Calculated properties

Compound, Symmetry, System, Method, Remark, Result, lab value
Pt2Al3, "P63/mmc, hexagonal", 3 GPa, HSE06, -, D(E) averaged from about 0.2 eV below to about 0.2 eV above E_F 0.341 states/eV per atom, -
Mg6WO8, "Fm-3m, cubic", -, r²SCAN, -, formation energy -2.7 eV atom⁻¹, -
ZrGeO4, Cmmm, -, PBEsol, -, "lowest zone-center optical phonon frequency (negative if imaginary) 122.7 cm-1; relative permittivity ε_r (electronic contribution, averaged over directions) 4.937; isotropically averaged refractive index n(λ → ∞) 2.222", -
NbPd5Si, "P4/mmm, tetragonal", -, PBEsol, without LO-TO splitting, top zone-centre optical mode 361 cm-1, -
Sn2ZrS4Te2, "P-3m1, trigonal", [11-20] axis strained uniaxially by -2.25%, LDA, -, calculated VBM–CBM gap 0.0 eV, -
Li3Ge, "Fm-3m, cubic", -, RPA@PBEsol, doubtful: it includes the strain energy of another functional's geometry, formation energy -0.3 eV atom⁻¹, -
Mn2RuAuSb2, "P-4m2, tetragonal", [110] axis strained uniaxially by +1%, rMS-RPBEl, -, V/N 20 A^3/atom, -
wolframite-type nickel tungsten oxide, -, "(010) biaxial strain, ε = +1%", LAK, -, highest spin magnetic moment among all atomic sites 1.698 μ_B, "NiWO4 (P2/c): ordered moment = 2.25 μB (for Ni, by neutron diffraction, on a single crystal)"
ZrW2HfC4, C2/m, -, PBEsol, -, D(E) averaged from about 0.2 eV below to about 0.2 eV above E_F 0.285 states/eV per atom, -
FePt4Pd3, "I4/mmm, tetragonal", -, PBEsol, -, D(E) averaged from about 0.2 eV below to about 0.2 eV above E_F 1.169 states/eV per atom; electron spin polarization in an energy window around E_F -10.03 %; highest spin magnetic moment among all atomic sites 3.210 μ_B; magnetocrystalline anisotropy energy (positive for an easy axis) 0.833 meV atom⁻¹; K_u 9.221 MJ/m³; orbital contribution to the magnetic moment of the most magnetic element 0.074 μ_B, -
GaB3N2P2, -, "two-dimensional (2D) nanosheet, uniaxial ΔL/L_0 = -1% along the in-plane direction orthogonal to a shortest lattice vector", WC, -, ionisation energy 5.2 eV, -
SrAg2S2, "I41/amd, tetragonal", -, SevenNet-0 (machine-learned potential), -, V/N 25 A^3/atom, -
CTe2 (carbon ditelluride), "P42/mnm, tetragonal", -, DD-r2SCANH, -, calculated lowest direct bandgap 2.981 eV, -
Nb2Mg, "I4/mmm, tetragonal", -, r²SCAN, -, elastic-constant Debye temperature T_D 319.3 K, -
Ti2Rh4Ni2B, "I4/mmm, tetragonal", "uniaxial [110] strain of +2%, laterally clamped", HSE06, -, D(E) averaged from about 0.2 eV below to about 0.2 eV above E_F 0.487 states/eV per atom; strain energy 5.149 meV atom⁻¹; uniaxial tensile stress (negative in compression) 6.507 GPa, -
CuAg3Zn2Si2S8, "P1, triclinic", "uniaxial [010] strain of +2%, laterally clamped", B1WC, -, calculated lowest direct bandgap 2.343 eV, -
C6H2B2Cl2S4, "P-1, triclinic", 2 GPa, B3LYP, -, calculated lowest direct bandgap 4.132 eV, -
NiTiO3 (nickel titanium trioxide), "R32, rhombohedral", "(0001) biaxial strain, ε = -4.5%", PBEsol, not the ground state, highest spin magnetic moment among all atomic sites 1.463 μ_B; strain energy 40.60 meV atom⁻¹; mean in-plane stress (negative in compression) -14.93 GPa, "unstrained NiTiO3 (ilmenite, R-3): ordered moment = 2.25 μB (for Ni)"
ordered Ga0.2Al0.8P0.4As0.6, "R3m, rhombohedral", -, AK13, -, harmonic mean of the directional hole effective masses 0.344 m0, -
Cu2GeS2Te, Imm2, -, SG4, -, formation energy -0.2 eV atom⁻¹, -
Fe2PtMnNi4, "P4/mmm, tetragonal", -, MACE-MPA-0 (machine-learned potential), without LO-TO splitting, top zone-centre optical mode 257 cm-1, -
NbW3Se5Te3, "P3m1, trigonal", [0001] axis strained uniaxially by +1.5%, MGGAC, "doubtful: the run may have ended in a false, metastable or unconverged electronic or spin state", D(E) averaged from about 0.4 eV below to about 0.4 eV above E_F 0.236 states/eV per atom, -
trigonal elemental selenium, -, [11-20] axis strained uniaxially by +1.5%, r2SCAN+D3(BJ), -, V/N 27 A^3/atom, unstrained Se (P3121): volume = 26.10 Å³/atom (diffraction)
Ta3SiC, "Cmcm, orthorhombic", -, PET-OMAD-S (machine-learned potential), -, formation energy -0.7 eV atom⁻¹, -
Hf2MnFe3, "R-3m, rhombohedral", -, PET-OMat-S (machine-learned potential), -, compression modulus 128 GPa, -
Pd4CuIn, "F-43m, cubic", -, PBEsol, -, V/N 16 A^3/atom, -
NaInSnF6, "P312, trigonal", -, r²SCAN, -, calculated lowest direct bandgap 3.358 eV, -
Pd2NiSn, "P4/nmm, tetragonal", -, PBEsol, without LO-TO splitting, top zone-centre optical mode 229 cm-1, -
PbH3BrClF, "Pnma, orthorhombic", 1 GPa, DD-RSH-CAM, -, calculated VBM–CBM gap 5.7 eV, -
ScMn2, "Fd-3m, cubic", -, HISS, doubtful, V/N 21 A^3/atom, -
brannerite-type ZnV2O6, C2/m, -1% uniaxial strain along [001], vdW-DF-cx, -, harmonic mean of the directional hole effective masses 1.216 m0, -
PbZnTe2, I-42d, -, PBEsol, -, formation energy -0.2 eV atom⁻¹, -